Calculated properties

Q: What does MACE-MPA-0 (machine-learned potential) give for YScIn₂N₄ (space group I4̄m2)?
A: The volume is 13.1 Å³ per atom.

Task: estimate the PET-OMat-S (machine-learned potential) result for SnS₂ (space group I4̄2d) (remark: doubtful: it relaxed to a cell whose proportions differ from the given one's by over 8%).
Answer: volume 30.9 Å³ per atom

Q: What does PBE+D3(BJ) give for CuAu-ordered GaAlAs₂ (space group P4̄m2) (-1.2% uniaxial deformation along [001])?
A: The volume is 22.9 Å³ per atom.

Experimentally, CoSi2 (Fm-3m) has a volume of 12.87 Å³/atom (diffraction).
Q: What does PBE give for fluorite-type CoSi2 (space group Fm-3m)?
A: The volume is 12.8 Å³ per atom.

Q: What does SevenNet-0 (machine-learned potential) give for NbVCN (space group P3m1)?
A: The volume is 10.4 Å³ per atom.

Experiment gives unstrained Pt (Fm-3m) a volume of 15.09 Å³/atom (diffraction).
Q: What does EAM (force field) give for Pt (space group Fm3̄m) (-2.4% uniaxial deformation along [110])?
A: The volume is 15.0 Å³ per atom.

Experiment gives RhY (Pm-3m) a volume of 19.77 Å³/atom (diffraction).
Q: What does optB88-vdW give for B2 RhY (space group Pm-3m)?
A: The volume is 20.1 Å³ per atom.

Experimentally, AgInO2 (R-3m) has a volume of 14.63 Å³/atom (diffraction).
Task: estimate the vdW-DF-cx result for delafossite AgInO2 (space group R-3m).
Answer: volume 15.1 Å³ per atom

Task: estimate the LDA result for TaWMo₂ (space group Fm3̄m).
Answer: volume 15.5 Å³ per atom

Task: estimate the PET-MAD-S 1.6 (machine-learned potential) result for MgZnS₂ (space group P4̄m2).
Answer: volume 21.1 Å³ per atom

When unstrained NaF (Fm-3m) is measured, the volume is 12.44 Å³/atom (303 K, diffraction).
Task: estimate the PBEsol result for villiaumite (NaF) (-1% uniaxial deformation along [110]).
Answer: volume 12.4 Å³ per atom

Q: What does PET-OMAD-S (machine-learned potential) give for TiTaVAl₅ (space group P4/mmm)?
A: The volume is 15.3 Å³ per atom.